Computed values

Formula, Symmetry, Case, Functional, Remark, Result, measured
KFeTe2, C2/c, biaxially strained by +1.5% in the (010) plane, PBEsol, doubtful: it includes the strain energy of another functional's geometry, E_strained − E_unstrained 7.297 meV/atom, -
ScInAlN3, C2/m, -, PBE, -, D_calc 5.713 g/cm³; mean nearest-neighbour distance 2.139 Å; unit cell dimension a 5.502 Å; lattice parameter b 9.485 Å; lattice constant c 5.461 Å; conventional unit cell angle β 111.0 degrees, -
cubic SrTiO3, Pm-3m, biaxially strained by +0.8% in the (110) plane, MS2, -, calculated band-gap energy 2.14 eV, unstrained SrTiO3 (Pm-3m): band gap 3.2 eV (bulk)
WO3, P-421m, -, PET-OMat-S (machine-learned potential), -, V/N 14.3 Å^3/atom, WO3 (P21/c): volume 13.22 Å³/atom (diffraction)
MnNiAsBr, P3m1, at 4 GPa, PBEsol, -, V/N 16.0 Å^3/atom, -
Ce3SnO8, C2/m, -, MACE-MPA-0+D3(BJ) (machine-learned potential), -, GH 61.44 GPa; Hill-averaged Young's modulus 166.0 GPa; Poisson's ratio (Voigt–Reuss–Hill average) 0.351; longitudinal acoustic velocity (polycrystalline average) 6.105 km/s; transverse elastic wave velocity in the polycrystal 2.923 km/s; Debye temperature from elastic wave velocities 418.0 K, -
In2GaAs3, P3m1, on the lattice of In2GaP3, HSE06, -, calculated direct band gap 1.018 eV, -
MnCoSb2As2, Pm, under an applied pressure of 4 GPa, LDA, -, magnetization M 0.11 μB/atom, -